Calculated properties

Compound  Space group  Case  Theory  Result  experiment
NdC₃O₆H₃  R3m  -  DFT (PBEsol)  spin polarization ratio near the Fermi energy 100 %; largest single-site spin moment (m_max) 2.823 Bohr magnetons  -
Nb1 S2 Te2 W1  P3m1  -  PBE+D3(BJ)  N(EF) 0.808 states/eV per atom  -
Ti-Mo-Al compound TiMoAl₂  P4/mmm  -  PET-OMat-S (machine-learned potential)  softest optical mode frequency at q = 0 (negative if unstable) 117.9 cm-1  -
Al1 As4 B1 Ga2  Pm  [100] axis strained uniaxially by -0.75%  revPBE+D3(BJ)  mh* (harmonic average over directions) 0.126 m_0  -
Ge1 O8 Si2 Sn1  Pm  (010) plane strained biaxially by +2%  HSE06@PBE  theoretical smallest direct gap 3.597 eV  -
W3MoS8  P-6m2  +2.25% shear strain between [1-100] and [0001]  rSCAN  theoretical smallest direct gap 1.650 eV  Mo0.25W0.75S2 (alloy, P63/mmc): optical gap = 1.9 eV (1 layer, reflectance contrast at room temperature)
TiCoBi  F-43m  -  DFT (PBEsol)  elastic constant C44 48.39 GPa; polycrystalline Poisson's ratio ν (Hill average) 0.310; polycrystalline longitudinal elastic wave velocity vl 4.674 km/s; polycrystalline transverse sound velocity 2.451 km/s; elastic Debye temperature θD 314.1 K  -
copper iron fluoride (Cu₂FeF₆)  P4₂/mnm  -  PBE+U  largest single-site spin moment (m_max) 4.360 Bohr magnetons  -